Simulation summary

With HISS, we obtain for Ta4ReTe10 (Cm) a calculated E_gap of 0.00 eV.
Calculations on GaIn₂BiTe₆ (#8) with HSE06+D3(BJ) yield a calculated E_gap of 0.98 eV.
With rVV10, we obtain for C10H8N2Te2 (P21/c) an avg. NN distance at the Te site (2 neighbors) of 2.127 Å.
Calculations on Co₄TaSi₅ (#123) (fixed TaCo₄Al₅ cell) with HISS yield a magnetic moment per atom of 0.40 μB/atom.
With GGA-PBEsol, we obtain for Pb2SnSiSb4 (I-4) (at 4.5 GPa) an average volume per atom of 25.6 Å3/atom.
Calculations on Mo₄WNb₂ (#42) (at 4 gigapascals) with GGA-PBEsol yield a density of states N(E) averaged over approximately E_F ± 0.2 eV of 0.539 states/eV per atom.
With SCAN, we obtain for Ga₂AsBi (#122) (at 4.5 gigapascals) an average volume per atom of 25.0 Å3/atom.
With rSCAN, we obtain for WTiSi2C4 (P3m1) (P3m1 order with 20% unlike pairs) (remark: doubtful: the average over energy may be far from the value at the Fermi level itself, and can even change the other way) a density of states N(E) averaged over approximately E_F ± 0.4 eV of 0.270 states/eV per atom.
With r2SCAN meta-GGA, we obtain for WInO4 (Cmmm) (+2% uniaxial strain along [010]) an average volume per atom of 12.3 Å3/atom.
Calculations on Se₂S (#5) with TASK (remark: doubtful) yield an effective mass of electrons of 1.17 m_e.
Calculations on CsRbReO4 (I-4) with DFT-LDA (remark: doubtful: the gap is so narrow that the bands may be inverted) yield an effective mass of electrons of 1.85 m_e.
With MACE-MPA-0 (machine-learned potential), we obtain for MnBeTe₂ (#122) (remark: not the ground state) a minimum optical phonon frequency ω_min at the Γ point (imaginary modes negative) of 61.31 1/cm.
Calculations on WSe₂ (#164) (at 8 gigapascals) with OFR2 yield a density of states N(E) averaged over approximately E_F ± 0.2 eV of 0.395 states/eV per atom and an average band velocity magnitude at E_F of 4.541 10⁵ m/s.
Calculations on Al₆Ag₂NiPt (#38) with HISS yield a calculated E_gap of 0.00 eV.
With SevenNet-0 (machine-learned potential), we obtain for Al₂Bi₂BaO₇ (#155) (uniaxial strain ∥ [0001]: -1%) an average volume per atom of 18.3 Å3/atom.
With HSE06 hybrid DFT, we obtain for Ti₃SiB (#63) (at 6 gigapascals) an average volume per atom of 13.5 Å3/atom.
With GGA-PBEsol, we obtain for CrRuP (Pnma) (at 7.5 GPa) a n at 193 nm of 1.991 and an imaginary part of the refractive index at 193 nm of 2.061.
Calculations on Cu3Mg (Pm-3m) (on the lattice of Cu3Ag) with DFT-LDA yield a bulk modulus K of 127 GPa.
With GGA-PBEsol, we obtain for Sn6CO2 (P-31m) (remark: without LO-TO splitting) a highest-frequency Γ mode without LO–TO splitting of 222 1/cm.
With r2SCAN meta-GGA, we obtain for LiYBaTe₃ (#11) a calculated E_gap of 1.27 eV.
Calculations on AgC₂Se₂O₆F₆ (#2) with r2SCAN+D3(BJ) yield an E_f of -0.97 eV per atom.
Calculations on AgSbSe (#62) (uniaxial strain ∥ [001]: -1.6%) with PET-OMat-S (machine-learned potential) yield an average volume per atom of 30.1 Å3/atom.
Measurements on Mg0.25Zn0.75S (alloy, P63mc) find a band gap of 3.95 eV (film, 300 K, optical transmission). Calculations on ordered Mg₀.₂₅Zn₀.₇₅S (#160) with GW (G0W0@r2SCAN) yield a calculated E_gap of 3.71 eV.
When unstrained Co2B (I4/mcm) is measured, the volume is 8.85 Å³/atom (diffraction). Calculations on Co2B (I4/mcm) (-1% uniaxial strain along [110]) with HSE06 hybrid DFT (remark: doubtful: the cell isn't fully relaxed) yield an average volume per atom of 8.6 Å3/atom.